When titanium(IV) oxide (TiO₂) (Pca2₁, no. 29) (at the lattice parameters of HfO₂) is calculated with PBEsol0, the calculated Eg^dir is 4.116 eV. Experimentally, unstrained TiO2 (anatase, I41/amd) has a smallest direct gap of 3.98 eV (experiment quoted from earlier work).